DFT results

Within PBE, delta′-NbN (-1% strain applied along the [0001] axis) (remark: without LO-TO splitting) is found to have a highest Γ-point phonon frequency of 650 cm⁻¹.
Within LDA, tetragonal HfPdSiP (space group P4/nmm, #129) (remark: doubtful: it includes the strain energy of another functional's geometry) is found to have a formation energy of -0.78 eV atom⁻¹.
orthorhombic TiNiAl$_2$ (space group Pmn2$_1$, #31) was studied in PBEsol, where its volume per atom equals 14.0 Å^3/atom.
MoHg6 (space group Fm-3m) was studied in vdW-DF (remark: doubtful), where its DOS within ~0.2 eV of E$_F$ equals 0.237 states/eV per atom.
orthorhombic AuCuSn$_2$ (space group Pmma, #51) was studied in PBEsol, where its d$_{max}$ from Au to its first coordination shell equals 2.904 Å.
Within PBEsol, CaMgGe (space group F-43m) is found to have a cell parameter a of 6.712 Å, a mass density of 3.009 g cm⁻³, a ⟨d$_{NN}$⟩ of 2.906 Å, a minimum first-shell coordination distance d$_{min}$ of Mg of 2.906 Å and a d$_{max}$ from Mg to its first coordination shell of 2.906 Å.
orthorhombic Pt$_3$Cd$_3$SnSb (space group Pmm2, #25) was studied in PBE, where its formation energy equals -0.18 eV atom⁻¹.
Within WC, orthorhombic ZrO$_2$ (space group Pca2$_1$, #29) (remark: doubtful: it includes the strain energy of another functional's geometry) is found to have an energy relative to the fluorite phase of -30.10 meV/atom.
Within PBEsol, cubic ZnTaO$_3$ (space group Pm$\bar{3}$m, #221) is found to have a DOS within ~0.2 eV of E$_F$ of 0.347 states/eV per atom.
Mg2AsBr (space group R-3m) was studied in PBE, where its cell parameter a equals 4.048 Å, its c lattice constant equals 19.73 Å, its mass density equals 3.619 g cm⁻³, its ⟨d$_{NN}$⟩ equals 2.762 Å, its minimum first-shell coordination distance d$_{min}$ of As equals 2.647 Å and its d$_{max}$ from As to its first coordination shell equals 2.647 Å.
monoclinic CrPAs (space group C2/m, #12) was studied in PBEsol, where its cell parameter a equals 8.427 Å, its b lattice parameter equals 3.076 Å, its c lattice constant equals 7.163 Å, its mass density equals 6.532 g cm⁻³, its ⟨d$_{NN}$⟩ equals 2.347 Å and its lattice angle β of the conventional cell equals 120.1 °.
Within LAK, monoclinic BiMn$_2$VO$_7$ (space group Cm, #8) ((001) plane strained biaxially by +2%) is found to have a magnetic moment per atom of 0.73 μ_B/atom.
Within PBEsol, triclinic Hf$_3$ZrO$_8$ (space group P1, #1) (+0.75% shear deformation between [010] and [001]) is found to have a m$_e$* of 1.34 mₑ.
CuSnS2 (space group P4mm) was studied in rev-vdW-DF2 (remark: doubtful), where its c lattice constant equals 3.733 Å.
rhombohedral In$_6$WO$_{12}$ (space group R$\bar{3}$, #148) (-1% strain applied along the [1$\bar{1}$00] axis) was studied in HSE06@PBE, where its calculated band gap E$_g$ equals 3.60 eV.
monoclinic SnSi$_5$C$_3$Ge$_3$ (space group Cm, #8) was studied in GFN1-xTB (tight binding), where its volume per atom equals 16.3 Å^3/atom.
When PbSe0.5Te0.5 (alloy, Fm-3m) is measured, the band gap is 0.3 eV (300 K, optical gap). rhombohedral Pb$_2$SeTe (space group R$\bar{3}$m, #166) was studied in mBJ, where its calculated band gap E$_g$ equals 1.12 eV.
monoclinic ZrNb$_2$TaN$_4$ (space group Cm, #8) was studied in PBE, where its DOS within ~0.2 eV of E$_F$ equals 0.368 states/eV per atom.
Within PBEsol, orthorhombic SnSi$_5$ (space group Imm2, #44) (at the lattice parameters of GeSi$_5$) is found to have a ⟨d$_{NN}$⟩ of 2.330 Å and a mean Sn-site bond distance (CN = 4) of 2.511 Å.
hexagonal LuRu$_3$B$_2$ (space group P6/mmm, #191) ((0001) in-plane biaxial strain of +3%, no out-of-plane cell relaxation) was studied in WC, where its DOS within ~0.2 eV of E$_F$ equals 0.686 states/eV per atom.
trigonal In$_2$Ga$_2$SSe$_3$ (space group P3m1, #156) ((0001) plane strained biaxially by +1%) was studied in HSE06@PBE, where its calculated band gap E$_g$ equals 1.09 eV.
orthorhombic TlSbSn$_2$O$_6$ (space group Amm2, #38) was studied in MACE-MPA-0 (machine-learned potential), where its minimum optical phonon frequency ω$_{min}$ at the Γ point (imaginary modes negative) equals 52.85 cm⁻¹.
hexagonal SbIn$_2$Bi$_3$ (space group P$\bar{6}$m2, #187) was studied in PET-OMAD-S (machine-learned potential) (remark: without LO-TO splitting), where its highest Γ-point phonon frequency equals 104 cm⁻¹.
cubic LiPbBr$_3$ (space group Pm$\bar{3}$m, #221) was studied in LDA (remark: doubtful: it includes the strain energy of another functional's geometry), where its formation energy equals -1.03 eV atom⁻¹.
monoclinic CdSn$_2$O$_3$ (space group P2$_1$/m, #11) (at the lattice parameters of PbSn$_2$O$_3$) was studied in PBE, where its DOS within ~0.4 eV of E$_F$ equals 0.089 states/eV per atom.
cubic La$_3$GdPt$_4$Bi$_4$ (space group P$\bar{4}$3m, #215) (+0.75% strain applied along the [001] axis) was studied in r2SCAN, where its largest single-site spin moment (m$_{max}$) equals 6.827 μB.
cubic PbCrO$_3$ (space group Pm$\bar{3}$m, #221) was studied in PET-OMat-S (machine-learned potential) (remark: not the ground state), where its modulus of rigidity (Hill average) equals 44.59 GPa, its aggregate Young's modulus Y (VRH) equals 121.7 GPa, its single-crystal elastic constant C11 equals 167.4 GPa, its single-crystal elastic constant C12 equals 140.6 GPa, its single-crystal elastic constant C44 equals 93.79 GPa and its Poisson's ratio (Hill) equals 0.364.
Within r2SCAN+D3(BJ), monoclinic TaTiV$_2$O$_8$ (space group Cm, #8) ((001) in-plane biaxial strain of -3%, no out-of-plane cell relaxation) is found to have a largest single-site spin moment (m$_{max}$) of 1.065 μB.
As measured, CoCl2 (rhombohedral, R-3m) has an ordered moment of 3.1 μB (for Co, neutron diffraction). monoclinic CoCl$_2$ (space group C2/m, #12) was studied in vdW-DF-cx, where its largest single-site spin moment (m$_{max}$) equals 2.472 μB.
Within r2SCAN, monoclinic HfNb$_2$TiC$_4$ (space group C2/m, #12) ((100) plane strained biaxially by -1.5%) is found to have a DOS within ~0.2 eV of E$_F$ of 0.309 states/eV per atom, an elastic strain energy of 9.832 meV/atom and an average in-plane stress (tensile positive) of -9.405 GPa.
Within PBEsol, a nanosheet of Mo$_2$SeTe$_3$ (uniaxial ε = +0.5% along the shortest lattice translation) is found to have a calculated lowest direct bandgap of 1.134 eV.
Within MACE-MPA-0 (machine-learned potential), orthorhombic MgCd$_2$PbO$_4$ (space group Amm2, #38) is found to have a formation energy of -1.46 eV atom⁻¹.